Computed values

crystal	space group	system	functional	remark	enthalpy of formation [eV/atom]	experimental value
TaW<sub>5</sub>	P2/m	-	PET-OMat-S (machine-learned potential)	-	-0.05	-
Sn<sub>2</sub>S<sub>3</sub>Se	Cm	-	rev-vdW-DF2	-	-0.46	-
In<sub>3</sub>Ga<sub>2</sub>AlP<sub>6</sub>	P3m1	-	PET-MAD-S 1.6 (machine-learned potential)	-	-0.45	-
In<sub>2</sub>AlN<sub>3</sub>	Cmc2<sub>1</sub>	-	PET-MAD-S 1.6 (machine-learned potential)	-	-0.62	-
Ga2Se2Te	R-3m	-	rev-vdW-DF2	-	-0.34	-
In<sub>3</sub>GaN<sub>4</sub>	P-43m	-	DFT-PBE	-	-0.01	-
Mo<sub>2</sub>SSe<sub>3</sub>	Pmn2<sub>1</sub>	ultrathin sheet, 1L nanosheet	DFT (LDA)	doubtful: it includes the strain energy of another functional's geometry	-0.77	-
TaSnS<sub>2</sub>Se<sub>2</sub>	P2/m	-	PBE+D3(BJ)	-	-0.67	-
FePtNi<sub>2</sub>	Imma	-	BLYP	doubtful: it includes the strain energy of another functional's geometry	-0.08	-
YSiGeTaO<sub>8</sub>	I-4	-	DFT (r2SCAN)	doubtful: it includes the strain energy of another functional's geometry	-2.88	-
Sc<sub>2</sub>Ga<sub>2</sub>YN<sub>5</sub>	I-4m2	-	PET-OMAD-S (machine-learned potential)	-	-1.19	-
In3Al3Sb3PAs2	Cm	-	DFT-PBE	-	-0.22	-
A15 Nb<sub>3</sub>Pb	-	-	PET-MAD-S 1.6 (machine-learned potential)	-	0.02	formation enthalpy -41.6 kJ/mol (high-temperature direct synthesis calorimetry)
In<sub>2</sub>AlSb<sub>3</sub>	Pm	-	DFT-PBEsol	-	-0.08	-
Mg5Cd	C2/m	-	PET-OMAD-S (machine-learned potential)	-	-0.05	-
tantalum pentoxide	Pbam	-	DFT-PBE	-	-2.80	Ta2O5 (phase not stated): formation enthalpy -489 kcal/mol (298 K)